First-principles data

At the DFT (PBEsol) level, a neutral Zr-on-Au antisite defect (next to 5 Au, 1 Sc and 4 Zr) in ScZr2Au6 [C2/m, #12] (27-site supercell, all Δμ = 0 relative to the elemental phases) shows an E_form of 1.41 eV. According to r2SCAN+rVV10, a (110) slab of TiV2Cr [P4/mmm, #123] (8.3 Å thin film) has a WF of 4.70 eV. At the TM level, Sb at the Si position (site 1 of 3) in TiCo6Si6 [P-31m, #162] (sublattice concentration 1/18) (remark: doubtful: it includes the strain energy of another functional's geometry) shows a substitution energy of 2.19 eV. According to r2SCAN+SOC, a (001) slab of Mg5Pt6Al [Immm, #71] (6.2 Å thin film) has a WF of 4.20 eV. According to r2SCAN+rVV10, a neutral Mn monovacancy (site 1 of 2) in YMnGeO5 [P-1, #2] (32-atom host supercell) has a total spin moment ms of the cell of 3 μ_B and a highest spin magnetic moment among all atomic sites of 2.521 μ_B. At the DFT (r2SCAN) level, the (101) surface of Rb2TeCl6 [I4/m] (5.9 Å film) shows a calculated energy gap of 2.99 eV. As measured, bulk Rb2TeCl6 (Fm-3m) has an optical gap of 2.38 eV (300 K, diffuse reflectance). At the r2SCAN+D3(BJ) level, a sheet of AlPSiS [P3m1] (3 layers) (remark: doubtful: the gap is so narrow that the bands may be inverted) shows a hole eff. mass (directional harmonic avg.) of 4.117 m0. According to hybrid DFT (HSE06), Tb2Ni2Sn [P4/mbm, #127] has a calculated energy gap of 0.00 eV. At the hybrid DFT (HSE06) level, MoGeSi [P4/nmm, #129] shows an electronic density of states near the Fermi level (within about 0.4 eV) of 0.090 states/eV per atom. According to hybrid DFT (HSE06), a neutral Hf-on-Ti antisite in HfTiN2 [R3m] (28-atom cell) has an electronic density of states near the Fermi level (within about 0.4 eV) of 0.277 states/eV per atom. According to PET-OMat-S (machine-learned potential), V3Cr5 [P4/mmm, #123] has a Voigt–Reuss–Hill shear modulus of 70.28 GPa, a Hill Young's modulus EH of 190.1 GPa, a C11 of 383.3 GPa, a C12 of 131.1 GPa, a C13 of 131.9 GPa and a C33 of 374.4 GPa. At the SCAN+rVV10 level, a (10-11) slab of Ag4Sn2Se5 [R-3m, #166] (3.6 Å thin film) shows a WF of 5.55 eV. At the PET-OMAD-S (machine-learned potential) level, Ba4Mg4Bi2SbAsH4 [Pm] shows a bulk modulus of 30 GPa. At the PET-MAD-S 1.6 (machine-learned potential) level, La4Pt3AuGe8 [Cm, #8] shows a bulk modulus of 83 GPa. At the hybrid DFT (HSE06) level, ZrVO4F [C2/m, #12] shows a formation energy per atom of -3.10 eV atom⁻¹. At the MS-B86bl level, a (101) slab of Au5Ag4Ge [P4/mmm, #123] (8.6 Å thin film) shows a WF of 4.44 eV.